formula, symmetry, method, atomic volume [Å^3/atom], experimental value
tetragonal Au2GaSn2Bi, #115, PET-OMat-S (machine-learned potential), 25.6, -
trigonal GaBP2, #156, DFT-PBEsol, 15.6, -
zinc-blende CdTe, F-43m, DFT-PBEsol, 34.2, volume = 34.01 Å³/atom (diffraction)
CoNi3O6, R3, DFT-PBE, 9.1, -